| Compound | Space group | System | Method | Remark | Result | lab value |
|---|---|---|---|---|---|---|
| chromium boride (Cr₅B₃) | I4/mcm, no. 140 | at 3 GPa | PBEsol | - | mean atomic volume 8.8 Å³ per atom | Cr5B3 (I4/mcm) at ambient pressure: volume 9.18 Å³/atom (diffraction) |
| rhenium cobalt germanide (ReCoGe) | P6̄2m, no. 189 | - | LDA | - | density of states within about 0.2 eV of the Fermi energy 1.092 states/eV per atom; largest atomic spin magnetic moment 0.000 Bohr magnetons | - |
| AgCuIn | I4/mmm | - | PBEsol | - | mean atomic volume 17.5 Å³ per atom | - |
| iron palladium boride (FePd₃B₄) | Pmm2, no. 25 | spins 120° spiral | LDA | doubtful | energy difference E − E(ferromagnetic start) -3.003 meV per Fe atom | - |